Simulation summary

| formula | space group | case | measured | method | remark | atomic volume [Å^3/atom] |
|---|---|---|---|---|---|---|
| ZnAu2SiSe4 | #31 | -1% axial strain in the [001] direction | - | r2SCAN | - | 24.4 |
| Bi4Pt4Ti3 | #121 | biaxial ε∥ = -1%, (100) plane | - | PET-OMAD-S (machine-learned potential) | - | 22.3 |
| Cu4Ni5Co | #123 | -2.4% axial strain in the [100] direction | - | CHGNet 0.3.0 (machine-learned potential) | - | 11.1 |
| chalcopyrite copper gallium sulfide | - | biaxial ε∥ = -3.6%, (110) plane | unstrained CuGaS2 (I-42d): volume = 18.72 Å³/atom (diffraction) | PBEsol | - | 17.5 |
| spinel zinc gallate | #227 | - | - | PET-OMAD-S (machine-learned potential) | - | 10.4 |
| Ga2Ir3V | #123 | at 5 GPa | - | r2SCAN+SOC | - | 13.5 |
| Fe3Co3Ni | I4mm | +2.4% biaxial strain in the (110) plane | - | SevenNet-l3i5 (machine-learned potential) | doubtful: it relaxed to a cell whose proportions differ from the given one's by over 8% | 11.6 |
| NiCo4Fe4Mn | #99 | - | - | PBEsol | - | 10.5 |